Computed values

| compound | symmetry | case | theory | remark | result | experimental value |
|---|---|---|---|---|---|---|
| trigonal Cs₂I₆Th(0001) surface | P3̄m1 | t_film = 13.7 Å | PBEsol | - | γ_surf 0.04 J/m^2 | - |
| rhombohedral NbO₃Sr | R3̄c | neutral O vacancy, supercell size: 40 atoms | MS-B86bl | - | density of states within about 0.4 eV of the Fermi energy 0.304 states/eV per atom | - |
| BaGe2P2 | P42mc | - | r²SCAN | - | theoretical maximum bandgap in the neighbourhood of the Fermi energy 0.872 eV; theoretical energy separation between the highest filled and lowest empty states 0.872 eV | - |
| Mg3Y3CuZn2 | P-62m | (10-10) surface, 6.4 Å film | HSE06 | - | workfunction 2.98 eV | - |
| cubic NbNi₅ | F4̄3m | Au-on-Ni substitution (16-fold site), 5% Au substitution | EV93 | - | density of states within about 0.4 eV of the Fermi energy 0.882 states/eV per atom | - |
| MnPtCu2 | I4/mmm | (100) surface, 5.5 Å film | r²SCAN | - | average nearest-neighbor distance ⟨d_NN⟩ 2.592 Å; height difference between the highest and lowest nuclei in the film 3.752 Å; minimum nearest-neighbour distance 2.557 Å | - |
| MnCo4Ni4 | I4/mmm | (100) surface, 7.4 Å film | HSE12 | doubtful: it includes the strain energy of another functional's geometry | γ_surf 1.95 J/m^2 | - |
| orthorhombic BrI₂Li₃(010) surface | Imm2 | t_film = 13.1 Å | optB86b-vdW | - | VBM depth below vacuum 6.79 eV | - |
| tetragonal ordered PbSnS₁.₅Se₀.₅(110) surface | P4mm | t_film = 11.7 Å | HSE06 | - | average nearest-neighbor distance ⟨d_NN⟩ 2.647 Å; height difference between the highest and lowest nuclei in the film 9.284 Å; minimum nearest-neighbour distance 2.553 Å | - |
| orthorhombic-I O₂Zr(010) surface | - | t_film = 15.1 Å | PBEsol | - | γ_surf 1.74 J/m^2 | O2Zr (monoclinic, P21/c): mean surface energy = 2.9 J/m² (surface enthalpy, hydrated surface, averaged over facets, calorimetry on nanoparticles) |
| tetragonal In₄PdY₅(101) surface | P4/mmm | t_film = 13.8 Å | HSE06 | - | theoretical E_g 0.00 eV | - |
| Pt5Se8Te2 | P-3m1 | neutral Se-on-Pt antisite (site 1 of 3), 45-atom cell, from the pure elements | r2SCAN+D3(BJ) | - | E_form 1.71 eV | - |
| Y4Hf2As3P3 | Cm | - | PBEsol | - | heat of formation -1.48 eV atom⁻¹ | - |
| trigonal Ba₃FeO₆Sb₂(101̄0) surface | P3̄m1 | t_film = 10.0 Å | HSE06 | not the ground state; doubtful: the cells may be in different spin or electronic states, so their differences needn't come from the stated change | density of states within about 0.2 eV of the Fermi energy 0.182 states/eV per atom; spin polarization ratio near the Fermi energy -97.96 % | - |
| Pd₂TaZn | - | (110) thin film, approximately 8 Å thick | r²SCAN | - | theoretical E_g 0.00 eV | - |
| GaAl4N5 | I-4 | (100) surface, 3.5 Å film | rev-vdW-DF2 | doubtful: it includes the strain energy of another functional's geometry | γ_surf 3.70 J/m^2 | - |
| orthorhombic IrRh₃ | Pmmm | - | LDA | - | density of states within about 0.2 eV of the Fermi energy 1.218 states/eV per atom; mean Fermi velocity ⟨v_F⟩ 4.371 10⁵ m/s | - |
| trigonal Cr₂Mn₃V₄(0001) surface | P3̄m1 | t_film = 14.9 Å | HSE06 | - | workfunction 4.17 eV | - |
| trigonal GeSb₃ScTe₇ | P3m1 | Zn-on-Sb substitution (site 3 of 3), sublattice concentration 1/9 | r2SCAN+rVV10 | - | cell parameter a 4.212 Å; length of lattice vector c 24.10 Å; average distance from the impurity site to the 6 nearest atoms 3.153 Å; volumetric strain based on volume per atom -1.089 % | - |
| orthorhombic ordered Sc₀.₄Al₀.₆N | Imm2 | S-on-N substitution (next to 4 Al), sublattice concentration 1/25 | HSE06 | - | theoretical maximum bandgap in the neighbourhood of the Fermi energy 3.701 eV; theoretical energy separation between the highest filled and lowest empty states 0.000 eV | - |
| rhombohedral MoNi₂Si₃ | R3m | Sb-on-Si substitution (site 2 of 3), sublattice concentration 1/12 | PBEsol | - | density of states within about 0.4 eV of the Fermi energy 0.512 states/eV per atom | - |
| monoclinic GaKSe₂ | C2/c | As-on-Se substitution, sublattice concentration 1/16 | DD-PBE0 | doubtful | theoretical maximum bandgap in the neighbourhood of the Fermi energy 2.125 eV | - |
| orthorhombic Hg₃SSeTe | Imm2 | - | PBE0 | - | theoretical E_g 0.66 eV | - |
| trigonal Ge₂Sn₂Sr | P3̄m1 | - | PET-MAD-S 1.6 (machine-learned potential) | - | K_0 41 GPa | - |
| trigonal Cl₆Mn₂Pb(112̄0) surface | P3̄1m | t_film = 9.7 Å | r²SCAN | doubtful: the result may have an error that comes from the set-up or the analysis | maximum local spin moment 4.562 Bohr magnetons | - |
| VWRu | P4/nmm | (100) surface, 7.6 Å film | PET-OMat-S (machine-learned potential) | - | γ_surf 2.99 J/m^2 | - |
| tetragonal AgPd₁₄Sc | P4/mmm | neutral Pd vacancy (site 2 of 5), supercell size: 32 atoms | r²SCAN | - | average nearest-neighbor outward relaxation at the defect site -0.033 Å; maximum atomic displacement in the host lattice 0.051 Å | - |
| rhombohedral Cl₆Li₂MnPb | R3̄ | - | PBEsol | - | elastic stiffness c33 51.75 GPa; elastic stiffness c44 14.12 GPa; highest Γ-point phonon frequency of the simulation cell 286.1 cm^-1; maximum local spin moment 4.407 Bohr magnetons; ν_H 0.298; polycrystalline longitudinal sound velocity 3.672 km s⁻¹ | - |
| triclinic Ir₃P₈Rh | P1 | - | PBEsol | - | hole effective mass (harmonic mean over directions) 0.332 mₑ; median optical excitation energy 3.907 eV; mixing enthalpy with respect to P21/c RhP₂ and P21/c IrP₂ -0.491 meV atom⁻¹ | - |
| monoclinic ordered Cd₀.₂Hg₀.₆Zn₀.₂S | Cm | neutral Hg on the S site (site 1 of 5), supercell size: 30 atoms | MS-PBEl | - | theoretical maximum bandgap in the neighbourhood of the Fermi energy 0.322 eV; theoretical energy separation between the highest filled and lowest empty states 0.000 eV | - |
| SnNb2O6 | C2/c | Zr substituting for Nb, 25% Zr | HISS | doubtful | theoretical maximum bandgap in the neighbourhood of the Fermi energy 1.356 eV | undoped SnNb2O6 (C2/c): band gap = 2.4 eV |
| scheelite-type LuO₄V | - | Ti-on-vanadium substitution, sublattice concentration 1/4 | r²SCAN | - | cell parameter a 5.001 Å; length of lattice vector c 10.95 Å; average distance from the impurity site to the 4 nearest atoms 1.833 Å; volumetric strain based on volume per atom 0.831 % | - |